First-principles data

Compound	Space group	Case	Functional	vt (polycrystal) [km s⁻¹]	Elastic Debye temperature θD [K]	measured
Sc2AlGaN4	Pmmm	-	PBEsol	5.609	851.2	-
Ga2AlSb3	I-4m2	-	PBEsol	2.444	263.9	-
GaAl3P2Sb2	P-4m2	-	PBE	3.092	349.4	-
InAl2P3	P3m1	-	PBEsol	3.502	414.5	-
BaCaH4	Pmn2_1	-	PBEsol	2.353	320.1	-
wurtzite aluminum nitride	-	-	LDA	6.177	942.0	transverse speed of sound 6280 m/s (ceramic), Debye temperature 967 K (from elastic constants, from the measured elastic constants of Gerlich)
ZnTe (zinc telluride)	P6_422	-	LDA	2.208	251.4	ZnTe (F-43m): Debye temperature 223 K
CuPt-ordered GaAlAs2	-	-	PBE	3.049	350.7	-
Fe2N3	P-3m1	-	PBEsol	4.660	769.6	-
PbCaZr2O6	Cmmm	-	r2SCAN+rVV10	3.754	521.0	-
Al4PAs3	Pmm2	-	PBEsol	3.478	409.6	-
Al (aluminum)	Fm-3m	-	PBE	3.614	474.7	transverse speed of sound 3.04 km/s (polycrystal, 295 K), Debye temperature 390 K (fcc, 298 K)
2H-aluminum phosphide	-	-	PBE+D4	4.460	542.0	AlP (F-43m): Debye temperature 687 K (300 K)
HfGe2SiO8	Cmmm	-	PBEsol	4.424	685.4	-
Ca2AlSb	Amm2	-	LDA	2.797	308.8	-
TiAl3-type Pd3In	I4/mmm	I4/mmm starting geometry (form 2)	PBEsol	2.134	286.1	-